Calculated properties

compound & space group & system & functional & atomic volume [Å3/atom] & measured \\
\hline
wurtzite magnesium telluride & No. 186 & - & DFT (LDA) & 32.3 & volume 33.00 Å³/atom (diffraction) \\
TiSiC2 & P-4m2 & at 3 GPa & DFT (r2SCAN) & 11.6 & - \\